First-principles data

When CuBaO2 in Cmcm is calculated with PBEsol, the calculated density is 5.955 g/cm3, the ⟨d_NN⟩ is 2.056 Å, the a-axis length is 3.942 Å, the unit cell dimension b is 16.38 Å, the cell length c is 4.023 Å and the average distance from the Ba site to its 7 nearest neighbors is 2.756 Å. We ran MACE-MPA-0 (machine-learned potential) on Fe3Co2Mn in P-3m1 (remark: without LO-TO splitting) and found that its highest phonon wavenumber at q = 0 (without LO–TO splitting) is 255 1/cm. We ran PET-MAD-S 1.6 (machine-learned potential) on Ga5P3As2 in R3m and found that its minimum optical phonon frequency ω_min at the Γ point (imaginary modes negative) is 51.02 1/cm. When Hf4C3N in Pm-3m is calculated with PW91, the density of states N(E) averaged over approximately E_F ± 0.2 eV is 0.172 states/eV per atom. We ran PET-OMat-S (machine-learned potential) on Ni2Ba2OS2F2 in I4/mmm and found that its atomic volume is 18.0 A^3/atom. When RhSr2O2S2 in Imm2 ((001) biaxial strain, ε = +3%) is calculated with PBE, the atomic volume is 19.5 A^3/atom. We ran PET-OMat-S (machine-learned potential) on MoSiC2 in P3m1 ((0001) biaxial strain, ε = +1.6%) (remark: without LO-TO splitting) and found that its highest phonon wavenumber at q = 0 (without LO–TO splitting) is 743 1/cm. When wurtzite LiF in P63mc (+2% biaxial strain in the (11-20) plane) is calculated with PBE0@PBE, the computed direct gap E_g,dir is 10.58 eV. In experiments on unstrained LiF (Fm-3m), the band gap is 14.0 eV (approximate value). We ran PBEsol on a nanosheet of Bi5SbSeTe8 (in-plane strain: +2%, biaxial) and found that its CBM effective mass is 0.09 m0. When AlScO3 in Cm is calculated with PBEsol, the modulus of rigidity (Hill average) is 76.15 GPa, the Hill-averaged Young's modulus is 191.0 GPa, the VRH Poisson's ratio is 0.254, the v_L (polycrystal) is 7.770 km s⁻¹ and the transverse elastic wave velocity in the polycrystal is 4.460 km s⁻¹. In experiments on AlScO3 (Pnma), the transverse speed of sound is 4.86 km/s (polycrystal, bulk density 4.15 g/cm3). In experiments on AlScO3 (perovskite, Pnma), the shear modulus is 140 GPa (isotropic aggregate) and the longitudinal speed of sound is 10.08 km/s (isotropic aggregate value). When NaCl-type KBr (external pressure of 2 GPa) is calculated with PBE+D3, the hole effective mass (harmonic mean over directions) is 1.217 m0. When B3 ZnO is calculated with PBE+D4+U, the atomic volume is 11.4 A^3/atom. Measurements on ZnO (P63mc) find a volume of 11.90 Å³/atom (293 K, diffraction).